DFT results

DFT-LDA predicts that Zn2SnSiP4 (space group #82) has a volume of 20.1 Å³ per atom. PBEsol+DMFT gives FeMo4CoAl6 (space group Amm2) a largest lasting moment of a d shell in the paramagnet of 0.607 μB, a largest instantaneous moment of a d shell of 1.839 μB and a mass enhancement of the quasiparticles of 1.328. PET-OMat-S (machine-learned potential) predicts that Cs2MgZnP2 (space group P-4m2) has a bulk modulus of 19 GPa. DFT (r2SCAN) predicts that V3WCN2 (space group #44) has a volume of 10.0 Å³ per atom. hybrid DFT (HSE06) predicts that SnS (space group #38) has a calculated band gap of 0.00 eV. In the lab, SnS (Pnma) shows a band gap of 1.08 eV (300 K, optical absorption). HSEsol gives SrCF (space group C2/m) a calculated smallest direct gap of 5.044 eV. GW (G0W0 from HSE06) predicts that Ga2Te5 (space group #87) (ε_[100] = +1%, uniaxial) has a calculated band gap of 1.89 eV. In experiments on Ga2Te5 (I4/m), the smallest direct gap is 1.36 eV (film, optical absorption corrected for scattering). v2-sregTM predicts that ZnN3 (space group #14) (fixed HgN3 cell) (remark: doubtful: a control may not isolate what it is meant to, or may not be quite as described) has a calculated smallest direct gap of 2.610 eV. DFT (r2SCAN) gives Rb2ZnGeSe4 (space group #125) a volume of 28.5 Å³ per atom. SCAN gives chalcopyrite CuAlSe2 (space group #122) (ε_[001] = -0.5%, uniaxial) a volume of 21.4 Å³ per atom. Experiment gives unstrained CuAlSe2 (I-42d) a volume of 21.54 Å³/atom (diffraction). mBEEF gives GdMnTiSn2 (space group #119) (remark: not the ground state; doubtful) a density of states within about 0.2 eV of the Fermi level of 0.588 states/eV per atom, a spin polarisation near the Fermi level of -14.36 % and a largest spin moment on one atom of 6.855 μB. WC gives Ga (space group #205) a reflectance at 589 nm of 93.55 %, a refractive index at 589 nm of 0.889, an extinction coefficient at 589 nm of 7.180, a refractive index at 193 nm of 0.133 and an extinction coefficient at 193 nm of 2.164. As measured, Ga (phase not stated) has a refractive index of 2.4 (at 633 nm, labelled ordinary ray).